At the HSE06 level, F substituting for O (next to 4 V) in V2Si2O7 (Fd-3m) (1 in 28) (remark: doubtful: the run may have ended in a false, metastable or unconverged electronic or spin state) shows a calculated max. energy gap near EF of 2.879 eV and a calculated gap between the highest occupied and lowest unoccupied levels of 0.000 eV.
At the PBE0 level, ilmenite-type CaSnO3 shows a calculated max. energy gap near EF of 5.521 eV and a calculated gap between the highest occupied and lowest unoccupied levels of 5.521 eV. When CaSnO3 (R-3) is measured, the band gap is 4.4 eV (powder, optical absorption).
According to PBEsol, a Hf-on-Y substitution in Y2ScAlN4 (C2/m) (substitution level 1/8) has a calculated max. energy gap near EF of 0.235 eV and a calculated gap between the highest occupied and lowest unoccupied levels of 0.000 eV.
According to LDA, a Bi-on-Te substitution in MnZn3Te4 (P-42m) (substitution level 1/16) has a calculated max. energy gap near EF of 0.328 eV and a calculated gap between the highest occupied and lowest unoccupied levels of 0.000 eV.
At the DD-PBE0 level, Sn2GeSi3N8 (C2/m) shows a calculated max. energy gap near EF of 2.424 eV and a calculated gap between the highest occupied and lowest unoccupied levels of 2.424 eV.
At the DD-RSH-CAM level, a neutral missing Cd atom in CdZnS2 (P-4m2) (calculated in a cell of 32 atoms) (remark: doubtful) shows a calculated max. energy gap near EF of 2.542 eV, a cell spin magnetic moment of 0.000 Bohr magnetons and a largest on-site spin moment of 0.075 Bohr magnetons.
According to PBE0, Cd5Zn3S6Te2 (R3m) has a calculated max. energy gap near EF of 0.946 eV and a calculated gap between the highest occupied and lowest unoccupied levels of 0.946 eV.
At the PBEsol0 level, Cd substituting for Zn (site 1 of 3) in HgZn2O3 (Fdd2) (1 in 8) (remark: doubtful: the step to a band edge, which was taken from another method's bands, may not hold here) shows a calculated max. energy gap near EF of 1.311 eV and a calculated gap between the highest occupied and lowest unoccupied levels of 1.311 eV.
At the HSE12s level, a Ga-on-Sn substitution in Cd3ZnSn2O8 (Imm2) (substitution level 1/4) shows a calculated max. energy gap near EF of 1.765 eV, a calculated gap between the highest occupied and lowest unoccupied levels of 0.000 eV, a cell spin magnetic moment of 1 Bohr magnetons and a largest on-site spin moment of 0.231 Bohr magnetons.
At the PBEsol level, an As-on-O substitution in a sheet of GeO (12.5% As substitution) shows a calculated max. energy gap near EF of 1.224 eV and a calculated gap between the highest occupied and lowest unoccupied levels of 0.000 eV.
At the HSE06 level, Ag2ZnSnTe4 (I-42m) shows a calculated max. energy gap near EF of 0.413 eV and a calculated gap between the highest occupied and lowest unoccupied levels of 0.413 eV.
At the PBEsol level, a neutral Y self-interstitial in FrY2F7 (Cmmm) (calculated in a cell of 30 atoms) shows a calculated max. energy gap near EF of 5.383 eV and a calculated gap between the highest occupied and lowest unoccupied levels of 0.119 eV.
According to PBEsol, Li substituting for Sc in ScAlO3 perovskite (Pnma) (1 in 8) (remark: doubtful: the moment doesn't fit the electron count, so bands are partly filled on this k-mesh) has a calculated max. energy gap near EF of 4.482 eV and a calculated gap between the highest occupied and lowest unoccupied levels of 0.000 eV.
According to HSE06, a Se-on-P substitution (next to 1 Al and 3 In) in In3AlP2Sb2 (Pm) (substitution level 1/8) has a calculated max. energy gap near EF of 0.487 eV and a calculated gap between the highest occupied and lowest unoccupied levels of 0.000 eV.
At the LDA level, Ga substituting for Ge (site 1 of 3) in CaGe2O5 (P-1) (1 in 8) shows a calculated max. energy gap near EF of 2.719 eV and a calculated gap between the highest occupied and lowest unoccupied levels of 0.000 eV.
At the HSE06 level, a neutral missing N atom (site 2 of 8) in Zn3In2Ge3N8 (Pm) (calculated in a cell of 32 atoms) (remark: doubtful) shows a calculated max. energy gap near EF of 0.909 eV, a cell spin magnetic moment of 0.000 Bohr magnetons and a largest on-site spin moment of 0.000 Bohr magnetons.